First-principles data

compound  symmetry  system  functional  result  experimental value
α-CTa<sub>2</sub>  -  -  r²SCAN+D4  atomic volume 13.8 Å³/atom  volume = 13.77 Å³/atom (293 K, diffraction)
t-HfO<sub>2</sub>  -  -  DFT-r2SCAN  high-frequency dielectric constant ε<sub>∞</sub> 4.73; minimum optical phonon frequency at q = 0 59 cm^-1; highest Γ-point phonon frequency including LO–TO splitting 724 cm^-1; average frequency of the IR-active modes 61 cm^-1  HfO2 (phase not stated): electronic permittivity = 4 (from refractive index squared)
InSn<sub>2</sub>Te<sub>3</sub>  P-3m1, No. 164  -  r²SCAN+rVV10, from the Fermi surface  ⟨ω<sub>p</sub>⟩ 3.85 eV  -
Be<sub>2</sub>Nb(10-10) surface  P6<sub>3</sub>/mmc, No. 194  -  r²SCAN+rVV10  surface energy 2.73 J m-2  -
Co<sub>2</sub>Er<sub>3</sub>Ge<sub>4</sub>  C2/m, No. 12  -  DFT-r2SCAN  volumetric mass density 9.23 g/cm3; formation energy with respect to competing phases 5 meV atom⁻¹; total DOS at the Fermi energy 0.46 per eV per atom  -
alpha-FeLiO<sub>4</sub>P  -  temperature: 300  DFT-HSE06  Γ<sub>4ph</sub>/Γ<sub>total</sub> of heat-carrying modes (300 K, BTE, HSE06) 15.0 %; phonon mean free path at which the normalized cumulative κ<sub>L</sub> reaches 0.5 (BTE with HSE06, T = 300 K) 9.0 nm  -
AlC<sub>2</sub>Cr<sub>3</sub>  P-6m2, No. 187  no spin  DFT-r2SCAN  formation energy per atom 0.07 eV/atom  -
zinc-blende SiSn  -  -  DFT-r2SCAN  TDDFT absorption depth at 30.4 nm 49.9 nm; TDDFT absorption depth at 58.4 nm 206.2 nm; TDDFT reflectance at 30.4 nm 0.07 %; TDDFT reflectance at 58.4 nm 1.2 %  -
Ag<sub>2</sub>F<sub>6</sub>Ni(102) surface  P4<sub>2</sub>/mnm, No. 136  -  DFT-r2SCAN  electron work function 6.82 eV  -
As<sub>2</sub>O<sub>8</sub>Zn<sub>3</sub>  P2<sub>1</sub>/c, No. 14  -  DFT-HSE06  calculated E<sub>g</sub>^dir 4.56 eV; volumetric mass density 4.48 g/cm3; formation energy with respect to competing phases 12 meV atom⁻¹  As2O8Zn3 (phase not stated): density = 4.913 g/cm³ (288 K)
Cs2BeO2  P21/c  (011) surface  DFT-r2SCAN  ionization potential 2.49 eV  -
Cu<sub>4</sub>YZn<sub>8</sub>  I4/mmm, No. 139  -  DFT-r2SCAN  bulk modulus K 111 GPa  -